zinc metasilicate ilmenite, uniaxial ε_[0001] = +3.6%, ε$_{⊥}$ = 0
functional: DFT (PBEsol)
strain energy: 9.895 meV per atom
uniaxial tensile stress (negative in compression): 9.617 GPa

CdNiPt$_{4}$ (P4/mmm, No. 123)
functional: DFT (PBEsol)
average volume per atom: 14.8 Å^3/atom

C$_{4}$H$_{8}$N$_{10}$O$_{8}$ (P$\bar{1}$, No. 2), at 3 GPa
functional: r2SCAN+D4
average volume per atom: 8.5 Å^3/atom
experimental value: C4H8N10O8 (P-1) at ambient pressure: volume 9.79 Å³/atom (296 K, diffraction)

MgVRh2 (Fm-3m)
functional: BLYP
calculated band-gap energy: 0.00 eV

InNb$_{2}$Rh$_{2}$ (I4/mmm, No. 139)
functional: mBEEF
remark: doubtful: it includes the strain energy of another functional's geometry
E$_{f}$: -0.41 eV/atom

ordered Sn$_{0.5}$Ge$_{0.5}$Pb$_{5}$ (P3m1, No. 156)
functional: MS0
average volume per atom: 38.8 Å^3/atom

HgMg$_{3}$N$_{2}$O (P4/mmm, No. 123)
functional: CHGNet 0.3.0 (machine-learned potential)
remark: without LO-TO splitting
highest Γ-point phonon frequency: 564 cm-1

LuMg$_{2}$O$_{6}$Ta (R3, No. 146)
functional: DFT (r2SCAN)
E$_{f}$: -3.31 eV/atom

tin carbide (SnC) (R3m, No. 160)
functional: PET-MAD-S 1.6 (machine-learned potential)
average volume per atom: 16.1 Å^3/atom

GeRh$_{4}$TiZn$_{2}$ (P4/mmm, No. 123)
functional: AM05
DOS near E$_{F}$ (about ±0.2 eV): 0.308 states/eV per atom

As$_{2}$In$_{3}$NaS$_{2}$ (P$\bar{4}$m2, No. 115)
functional: hybrid DFT (HSE06)
calculated band-gap energy: 1.22 eV

ordered Hg$_{0.4}$Cd$_{0.6}$S$_{0.6}$Te$_{0.4}$ (R3m, No. 160)
functional: PET-OMAD-S (machine-learned potential)
E$_{f}$: -0.35 eV/atom

Hf$_{2}$NbS$_{8}$Zr (P3m1, No. 156), under uniaxial strain of +1.6% in the [1$\bar{1}$00] direction
functional: r2SCAN+D3(BJ)
mean ε$_{trans}$: -0.285 %

LaP$_{2}$Pt$_{2}$Sr (P$\bar{3}$m1, No. 164), biaxially strained by +2% in the (0001) plane, cell otherwise fixed
functional: DFT (r2SCAN)
calculated band-gap energy: 0.00 eV

CsSbF4 (C2), on the lattice of CsAsF4
functional: hybrid DFT (HSE06)
calculated band-gap energy: 5.62 eV

Fe$_{2}$In$_{3}$Mn (P4/mmm, No. 123)
functional: PBEsol+DMFT
remark: not the ground state
maximum long-time d-shell magnetic moment in the paramagnetic phase: 3.184 Bohr magnetons
instantaneous d-shell moment (maximum over sites): 3.401 Bohr magnetons

zinc germanium nitride (ZnGeN$_{2}$) (R3m, No. 160)
functional: rSCAN
calculated band-gap energy: 0.00 eV
experimental value: ZnGeN2 (Pna21): band gap 3.3 eV (approximate value)

Zr8Zn4InGa3 (Immm), -4.5% biaxial strain in the (010) plane, other dimensions held
functional: DFT (r2SCAN)
DOS near E$_{F}$ (about ±0.4 eV): 0.615 states/eV per atom
strain energy: 62.47 meV per atom
⟨σ$_{∥}$⟩ (tension positive): -12.82 GPa

LaMg$_{3}$Sc$_{2}$ (P4/mmm, No. 123)
functional: revTPSS
remark: doubtful: it includes the strain energy of another functional's geometry
E$_{f}$: -0.04 eV/atom

Al$_{6}$NiPtTi$_{4}$ (Imm2, No. 44)
functional: MACE-MPA-0 (machine-learned potential)
bulk elastic modulus: 139 GPa

ordered Mg$_{0.25}$Cd$_{0.25}$Hg$_{0.5}$S (Pmm2, No. 25)
functional: DFT (PBEsol)
remark: doubtful
low-frequency dielectric constant: 14.5

quaternary Heusler CoCrFeGe (F$\bar{4}$3m, No. 216)
functional: r2SCAN+rVV10
E$_{f}$: 0.03 eV/atom

C$_{4}$NbW$_{2}$Zr (P2/m, No. 10)
functional: DFT (r2SCAN)
mean Nb-site bond distance (CN = 6): 2.256 Å

Fe$_{2}$Ni$_{4}$PdPt (P4/mmm, No. 123)
functional: mBEEF
magnetic moment: 1.30 Bohr magnetons per atom

Cr$_{2}$Ta (Fd$\bar{3}$m, No. 227)
functional: MN12-SX
DOS near E$_{F}$ (about ±0.2 eV): 0.483 states/eV per atom

ordered BaHg$_{2}$Si$_{1.5}$Ge$_{0.5}$O$_{7}$ (Pm, No. 6)
functional: DFT (r2SCAN)
electron effective mass m*: 0.42 m_0

K4Li2AlGaP4 (I222), -0.75% biaxial strain in the (001) plane
functional: DFT (r2SCAN)
remark: doubtful
directionally averaged hole effective mass (harmonic mean): 2.063 m_0

Gd2S3-type yttrium(III) oxide, uniaxial ε_[010] = -3%, ε$_{⊥}$ = 0
functional: hybrid DFT (HSE06)
calculated band-gap energy: 4.26 eV
experimental value: unstrained Y2O3 (Ia-3): band gap 5.5 eV

AlB$_{2}$N$_{2}$P (P3m1, No. 156)
functional: DFT (r2SCAN)
E$_{f}$: -0.73 eV/atom

MgIrNiIn (F-43m)
functional: PET-OMat-S (machine-learned potential)
lowest optical-branch frequency at the BZ center (negative for an imaginary mode): 122.7 cm-1

CaMnWO6 (P312)
functional: MACE-MPA-0 (machine-learned potential)
remark: without LO-TO splitting
highest Γ-point phonon frequency: 726 cm-1

Al$_{4}$Fe$_{2}$Mn (R$\bar{3}$m, No. 166)
functional: hybrid DFT (HSE06)
DOS near E$_{F}$ (about ±0.2 eV): 0.213 states/eV per atom
spin polarization near the Fermi level: -4.55 %
highest spin magnetic moment among all atomic sites: 3.559 Bohr magnetons